tetragonal BaRhIrAl2 intermetallic [I-4m2] | SG4 | elastic constant C33: 94.27 GPa | elastic constant C44: 37.18 GPa | Poisson's ratio (Hill average): 0.267 | longitudinal speed of sound in a polycrystal: 4.096 km/s | transverse speed of sound in a polycrystal: 2.310 km/s | elastic Debye temperature: 281.5 K
tetragonal TiHfCN [P4mm] | PBEsol | elastic constant C33: 568.1 GPa | elastic constant C44: 176.9 GPa | Poisson's ratio (Hill average): 0.200 | longitudinal speed of sound in a polycrystal: 7.406 km/s | transverse speed of sound in a polycrystal: 4.535 km/s | elastic Debye temperature: 673.5 K [observed: TiHfCN (alloy, Fm-3m): Poisson's ratio 0.21 (sound velocity)]